First-principles data

Ti4AlN3 (P63/mmc) was studied in vdW-DF-cx (remark: doubtful: it includes the strain energy of another functional's geometry), where its formation energy equals -1.66 eV/atom.
Within SCAN, Pt3Pd (P4/mmm, #123) (fixed PdNi3 cell) is found to have a density of states within about 0.2 eV of the Fermi level of 1.013 states/eV per atom and a mean Fermi velocity of 5.419 10⁵ m/s.
In3GaSe2S2 (R3m) (+2% biaxial strain in the (0001) plane) was studied in PBE+D3(BJ), where its mean electron effective mass equals 0.18 m_e.
Within DFT (PBE), Al10Ni3PtRh (Pm, #6) (remark: doubtful: it includes the strain energy of another functional's geometry) is found to have a formation energy of -0.50 eV/atom.
Within WC, RuTaC2 (P-6, #174) is found to have a calculated band gap of 0.00 eV.
In experiments on CdCl2 (R-3m), the volume is 24.94 Å³/atom (diffraction). CdCl2 (cadmium chloride) (Fm-3m, #225) was studied in DFT-LDA, where its volume equals 21.2 Å³/atom.
A sheet of GeBi2Te4 was studied in DFT (PBE), where its hole mass (harmonic mean over directions) equals 0.541 m_e.
WTaN2 (Imm2, #44) (+4.5% shear, axes [100] and [001]) was studied in LAK, where its calculated band gap equals 0.00 eV.
Within DFT (PBE), Zn2GeSiN4 (Pc, #7) ((100) plane strained biaxially by -0.5%) is found to have a volume of 11.0 Å³/atom.
Within PET-OMat-S (machine-learned potential), Ru (Fm-3m) is found to have an energy relative to the hcp structure of 116.2 meV/atom.
Experiment gives Nd2CuO4 (I4/mmm) a volume of 13.53 Å³/atom (diffraction). Within SevenNet-0 (machine-learned potential), Nd2CuO4 (neodymium cuprate) (I4/mmm, #139) is found to have a volume of 13.9 Å³/atom.
Within LAK, a sheet of Ge2SSe (remark: doubtful) is found to have a mean electron effective mass of 0.17 m_e.
InCu2ScO4 (P2/m, #10) was studied in mBJ (remark: doubtful), where its hole mass (harmonic mean over directions) equals 4.499 m_e.
Within RPBE, VPdSi2 (Pmc21, #26) is found to have a density of states within about 0.2 eV of the Fermi level of 0.686 states/eV per atom.
GeSiC2 (R3m, #160) (P = 3 GPa) was studied in PBE+D3(BJ), where its lattice constant a equals 3.140 Å, its lattice constant c equals 16.33 Å, its density equals 4.457 g/cm³, its mean distance to the nearest neighbour equals 1.899 Å, its shortest distance from Ge to its first shell of neighbours equals 1.935 Å and its longest distance from Ge to its first shell of neighbours equals 1.935 Å.
Nb3TaP4 (Cmmm, #65) was studied in LDA (VWN), where its density of states within about 0.2 eV of the Fermi level equals 0.737 states/eV per atom.
Within HSE06 hybrid DFT, GaAl2InO6 (R3, #146) (ε_biax = +3% in the (0001) plane, all other strains zero) is found to have a calculated band gap of 4.00 eV.
Al6N5P (Cm, #8) was studied in PBEsol+D3, where its calculated smallest direct gap equals 0.662 eV.
In the lab, Bi2O3 (β, tetragonal, P-421c) at ambient pressure shows a band gap of 2.58 eV. Within PBE0@PBE, Bi2O3 (bismuth oxide) (P-3m1, #164) (P = 4.5 GPa) is found to have a calculated smallest direct gap of 3.087 eV.
Within DFT (PBEsol), ScInGa2O6 (P3m1) (at 6 GPa) (remark: without LO-TO splitting) is found to have a highest zone-center phonon frequency of 743 cm-1.
Within r2SCAN meta-GGA, Ga3ScC3 (P-6m2, #187) (fixed ScIn3C3 cell) is found to have a mean distance to the nearest neighbour of 2.193 Å and a mean distance from the Ga site to its first shell of neighbours of 2.261 Å.
Experimentally, BaTiO3 (P4mm) has a formation enthalpy of -1659.8 kJ/mol (298 K). cubic barium titanate (Pmmm initial structure) was studied in r2SCAN meta-GGA, where its formation energy equals -3.40 eV/atom.
Within CHGNet 0.3.0 (machine-learned potential), FeMnTi2 (P4/mmm, #123) ((001) plane strained biaxially by +0.75%) is found to have an energy relative to the unstrained cell of 0.930 meV/atom and a mean in-plane stress, positive in tension of 1.596 GPa.
GaRuLa2O6 (P4/mmm, #123) was studied in DFT (PBEsol), where its formation energy equals -2.40 eV/atom.
GaBN2 (P-6m2) was studied in DFT (PBEsol), where its calculated smallest direct gap equals 2.496 eV.
TiLaO2S (P4/mmm, #123) was studied in DFT (PBEsol), where its density of states within about 0.2 eV of the Fermi level equals 0.390 states/eV per atom.
Sn2CoMnO6 (R3, #146) ((0001) plane strained biaxially by -3%) was studied in CHGNet 0.3.0 (machine-learned potential) (remark: not the ground state), where its volume equals 11.7 Å³/atom.
HgCdSTe (P3m1, #156) ((0001) plane strained biaxially by +1.6%) was studied in DFT (PBEsol), where its lattice constant a equals 4.443 Å, its lattice constant c equals 7.079 Å, its density equals 6.487 g/cm³, its mean distance to the nearest neighbour equals 2.618 Å, its shortest distance from Cd to its first shell of neighbours equals 2.522 Å and its longest distance from Cd to its first shell of neighbours equals 2.775 Å.
Within RPBE, RbCoF3 (Pm-3m) is found to have a net magnetic moment of 0.00 μB/atom.
Within DFT (PBEsol), GaIn4ScN6 (C2/m, #12) ((001) plane strained biaxially by -0.8%) is found to have a lattice constant a of 16.57 Å, a lattice constant b of 3.195 Å, a lattice constant c of 5.629 Å, a density of 7.745 g/cm³, a mean distance to the nearest neighbour of 2.229 Å and a shortest distance from In to its first shell of neighbours of 2.270 Å.
AlNi (R-3m) was studied in MS2, where its density of states within about 0.2 eV of the Fermi level equals 0.394 states/eV per atom.
Within DFT (PBEsol), LaPb2NbO6 (Amm2) is found to have a formation energy of -2.27 eV/atom.